Task: estimate the MACE-MPA-0+D3(BJ) (machine-learned potential) result for monoclinic Hf2PtS2Se4 (#8) (uniaxial strain ε = +2% along [001]).
Answer: strain energy 0.987 meV/atom and σ_uniaxial (tensile > 0) 0.711 GPa

Q: What does r2SCAN give for hexagonal intermetallic Ti3Al (#194) ((11-20) in-plane biaxial strain of +0.5%)?
A: The strain energy is 0.558 meV/atom and the mean in-plane stress σ_∥ (positive = tensile) is 1.107 GPa.

Q: What does r2SCAN give for rhombohedral niobium bismuth oxide (NbBi6O12) (#148)?
A: The formation energy is -1.58 eV per atom.

Q: What does optPBE-vdW give for trigonal cesium zinc indium chloride (CsZnInCl6) (#149)?
A: The min. optical phonon freq. at Γ (imag. as negative) is 45.88 cm-1.

Q: What does rVV10 give for triclinic C3H6N8 (#2) ((001) in-plane biaxial strain of +1%)?
A: The strain energy is 0.251 meV/atom and the mean in-plane stress σ_∥ (positive = tensile) is 0.447 GPa.

Task: estimate the MACE-MPA-0 (machine-learned potential) result for orthorhombic intermetallic Ta2Nb3Hg (#65).
Answer: Hill shear modulus 44.40 GPa, VRH-averaged elastic modulus E 123.0 GPa, polycrystalline Poisson's ratio ν (Hill average) 0.385, isotropic aggregate V_P 4.349 km/s, S-wave velocity of the polycrystalline material 1.881 km/s and Debye temperature derived from elastic moduli 239.0 K

Q: What does vdW-DF-cx give for 3R-MoSe2 (uniaxial strain ε = +2% along [0001])?
A: The computed band gap is 1.07 eV.
When MoSe2 (3-layer polytype, R3m) is measured, the optical gap is 1.4 eV (nanostructure, 2 layers, 4 K, photoluminescence).

Q: What does r2SCAN give for monoclinic Sc2Mn2CSi2 (#12) (ISPIN = 1)?
A: The density of electronic states g(E) within roughly 0.2 eV on either side of the Fermi level is 0.768 states/eV per atom and the energy relative to the FM-initialized state is 206.3 meV per Mn atom.

Task: estimate the r2SCAN result for ilmenite-type ZnGeO3 (#148) (+0.75% shear, axes [0001] and [1-100]).
Answer: electron band mass 0.25 m_0

Q: What does r2SCAN give for trigonal HfWSi2C4 (#156) (P3m1 ordered phase, 30% dissimilar pairs)?
A: The formation energy is 0.03 eV per atom.

Q: What does MACE-MPA-0 (machine-learned potential) give for rhombohedral scandium nickel chromium oxide (ScNiCr2O6) (#146) (remark: not the ground state)?
A: The Hill shear modulus is 88.94 GPa, the VRH-averaged elastic modulus E is 231.6 GPa, the elastic stiffness constant C11 is 319.2 GPa, the elastic stiffness constant C12 is 152.3 GPa, the elastic stiffness constant C13 is 130.3 GPa and the elastic stiffness constant C33 is 295.0 GPa.

Task: estimate the B3LYP result for MgAu2F12 (P-4m2) (at 1 GPa).
Answer: computed direct band gap 3.512 eV

Task: estimate the PBEsol+DMFT result for tetragonal intermetallic Mn5Pt3 (#123).
Answer: largest lasting magnetic moment of any d shell in the paramagnetic regime 3.537 Bohr magnetons and largest instantaneous d-shell magnetic moment 3.705 Bohr magnetons

Q: What does HSE06 give for monoclinic HfZrTiPtS8 (#10)?
A: The lowest photon energy hν with α ≥ 10 μm⁻¹ is 1.918 eV, the reflectivity R(λ = 589 nm) is 36.97 %, the real refractive index (589 nm) is 3.953, the extinction coefficient k at 589 nm is 0.745, the real refractive index (193 nm) is 2.131 and the extinction coefficient k at 193 nm is 1.729.

Task: estimate the MACE-MPA-0 (machine-learned potential) result for SnBi2HfO6 (R3).
Answer: elastic stiffness constant C11 108.9 GPa, elastic stiffness constant C12 115.9 GPa, elastic stiffness constant C13 62.98 GPa, elastic stiffness constant C33 47.16 GPa and elastic stiffness constant C44 17.17 GPa

Q: What does PBEsol give for langasite-type Ca3Ga3Si2TaO14?
A: The formation energy is -2.75 eV per atom.

Task: estimate the HSE06 result for monoclinic sodium gallium chloride (Na4GaCl5) (#12) ((001) in-plane biaxial strain of +1%).
Answer: lattice parameter along the a axis 13.66 angstrom, lattice constant b 4.081 angstrom, c-axis lattice parameter 9.957 angstrom, calculated density 2.339 g cm⁻³, mean nearest-neighbour (NN) spacing 2.836 angstrom and d_min(Cl–first shell) 2.811 angstrom

Q: What does PBEsol give for monoclinic Cd3Zn3S2Se4 (#6) (+1.6% (001) biaxial strain, out-of-plane dimension fixed)?
A: The electron band mass is 0.08 m_0.

Q: What does PBEsol give for YbLa2O4I (P4/mmm) (+3% biaxial strain in the (001) plane)?
A: The volume is 19.5 Å³/atom.

Task: estimate the SevenNet-0+D3(BJ) (machine-learned potential) result for trigonal TiAs2O6F2 (#164) (remark: without LO-TO splitting).
Answer: maximum zone-center phonon frequency (no LO-TO splitting) 973 cm-1

Q: What does PBEsol give for HfNi2Si2 (I4/mmm) (+0.5% uniaxial strain along [110])?
A: The density of electronic states g(E) within roughly 0.2 eV on either side of the Fermi level is 0.517 states/eV per atom, the strain energy is 0.170 meV/atom and the σ_uniaxial (tensile > 0) is 0.967 GPa.

Task: estimate the PET-OMAD-S (machine-learned potential) result for orthorhombic V3CAs (#63).
Answer: volume 11.7 Å³/atom
In experiments on it, the volume is 12.21 Å³/atom (diffraction).

Q: What does SCAN give for trigonal Si2Te3 (#162)?
A: The density of electronic states g(E) within roughly 0.2 eV on either side of the Fermi level is 0.352 states/eV per atom.

Task: estimate the rMS-RPBEl result for trigonal intermetallic Pd7Au2 (#162).
Answer: density of electronic states g(E) within roughly 0.2 eV on either side of the Fermi level 1.505 states/eV per atom

Task: estimate the PBEsol result for tetragonal BaRuPF (#129).
Answer: volume 19.0 Å³/atom

Task: estimate the r2SCAN+rVV10 result for monoclinic ZrSnS2Se2 (#12).
Answer: formation energy -1.03 eV per atom

Task: estimate the PBEsol result for MnFe2MgN (P4/mmm) (+2% biaxial strain in the (001) plane, other dimensions held).
Answer: density of electronic states g(E) within roughly 0.2 eV on either side of the Fermi level 0.834 states/eV per atom, spin polarization P close to the Fermi level -36.85 %, largest atomic spin magnetic moment 1.616 Bohr magnetons, magnetocrystalline anisotropy energy (MAE, easy axis positive) -0.028 meV/atom, magnetocrystalline anisotropy energy density (positive for an easy axis) -0.396 MJ/m³ and orbital part of the moment on the most strongly magnetic element 0.035 Bohr magnetons

Task: estimate the PBEsol+DMFT result for tetragonal yttrium manganese copper antimonide (YMnCuSb2) (#119) (remark: not the ground state).
Answer: largest lasting magnetic moment of any d shell in the paramagnetic regime 3.269 Bohr magnetons and largest instantaneous d-shell magnetic moment 3.453 Bohr magnetons

Task: estimate the SevenNet-l3i5 (machine-learned potential) result for tetragonal ZnBe4S2Se3 (#119).
Answer: K_0 79 GPa

Task: estimate the GLLB-SC result for BaSrPb2Se4 (P2/m).
Answer: direction-averaged hole mass m_h (harmonic mean) 0.413 m_0

Q: What does r2SCAN give for cubic intermetallic Pd2MnGa (#225) (external pressure of 20 GPa) (remark: doubtful: the average over energy may be far from the value at the Fermi level itself, and can even change the other way)?
A: The density of electronic states g(E) within roughly 0.2 eV on either side of the Fermi level is 0.407 states/eV per atom and the spin polarization P close to the Fermi level is -19.92 %.

Task: estimate the LAK result for tetragonal tantalum aluminum nitride (TaAlN) (#129).
Answer: volume 13.4 Å³/atom